C15 ZrMo2 in Fd-3m / BEEF-vdW / magnetization M: 0.00 Bohr magnetons per atom
BaFe2Se3 in Pnma / BEEF-vdW (remark: in its own antiferromagnetic order) / magnetization M: 0.00 Bohr magnetons per atom
Pt2B in P6_3/mmc / PBEsol / magnetization M: 0.00 Bohr magnetons per atom
Fe2GeO4 in Fd-3m / optB88-vdW / magnetization M: 1.14 Bohr magnetons per atom
V2GeC MAX phase / HSE06 / magnetization M: 0.04 Bohr magnetons per atom
hexagonal vanadium diboride / BEEF-vdW / magnetization M: 0.00 Bohr magnetons per atom
beta-FeSe in P4/nmm / PBE0 (remark: in its own antiferromagnetic order) / magnetization M: 0.00 Bohr magnetons per atom
LaVI5O16 in P2_1/c / HSE06+D3 / magnetization M: 0.04 Bohr magnetons per atom
C14 NbFe2 / LDA / magnetization M: 0.10 Bohr magnetons per atom
L12 CrPt3 in Pm-3m / r2SCAN0 (remark: in its own antiferromagnetic order) / magnetization M: 0.00 Bohr magnetons per atom [lab value: saturation moment per atom = 0.63 μB (spontaneous magnetization)]
9R-barium ruthenium trioxide / rev-vdW-DF2 (remark: in its own antiferromagnetic order) / magnetization M: 0.00 Bohr magnetons per atom [lab value: BaRuO3 (3C cubic perovskite, Pm-3m): saturation moment per atom = 0.16 μB]
half-Heusler MnPtSn / BEEF-vdW / magnetization M: 1.29 Bohr magnetons per atom [lab value: saturation moment per atom = 1.17 μB (ground state)]
La4Ni3O10 in Cmce / RPBE (remark: in its own antiferromagnetic order) / magnetization M: 0.00 Bohr magnetons per atom
Ba2NiWO6 in Fm-3m / AM05 (remark: in its own antiferromagnetic order) / magnetization M: 0.00 Bohr magnetons per atom
CuMnO2 in C2/m / optB88-vdW (remark: in its own antiferromagnetic order) / magnetization M: 0.00 Bohr magnetons per atom
GdRh2 in Fd-3m / vdW-DF3-opt2 / magnetization M: 2.33 Bohr magnetons per atom [lab value: saturation moment per atom = 2.27 μB (cubic Laves)]
M-type hexaferrite SrM / r2SCAN+D4 / magnetization M: 0.62 Bohr magnetons per atom [lab value: saturation moment per atom = 0.644 μB (magnetoplumbite)]
Ba2GdInSe5 in Cmc2_1 / r2SCAN+D4 (remark: in its own antiferromagnetic order) / magnetization M: 0.00 Bohr magnetons per atom
barium manganese tetrafluoride (BaMnF4) in Cmc2_1 / PBE+D3 (remark: in its own antiferromagnetic order) / magnetization M: 0.00 Bohr magnetons per atom
AuBe5-type ZrNi5 in F-43m / LDA / magnetization M: 0.00 Bohr magnetons per atom
szomolnokite (FeSO4·H2O) / revTPSS (remark: in its own antiferromagnetic order) / magnetization M: 0.00 Bohr magnetons per atom
Ba2CuTeO6 in C2/m / HSEsol (remark: in its own antiferromagnetic order) / magnetization M: 0.00 Bohr magnetons per atom
CeRhIn5 in P4/mmm / SCAN (remark: in its own antiferromagnetic order) / magnetization M: 0.00 Bohr magnetons per atom
clinopyroxene LiCrGe2O6 in P2_1/c / r2SCAN+D3 (remark: in its own antiferromagnetic order) / magnetization M: 0.00 Bohr magnetons per atom